DFT results

According to r²SCAN, PtNiMo2 in Pmm2, orthorhombic (at 2 GPa) has an atomic volume of 14.0 A^3/atom. At the PBEsol level, AgPtB2F8 in P-3m1, trigonal shows an atomic volume of 14.2 A^3/atom. At the rev-vdW-DF2 level, Cs2PoI6 in Fm-3m (+4.5% biaxial strain in the (110) plane) shows an atomic volume of 48.7 A^3/atom. As measured, unstrained Cs2PoI6 (Fm-3m) has a volume of 45.52 Å³/atom (diffraction). According to MACE-MPA-0+D3(BJ) (machine-learned potential), W2ZnLa2Pb2O12 in R-3, rhombohedral has an atomic volume of 13.4 A^3/atom.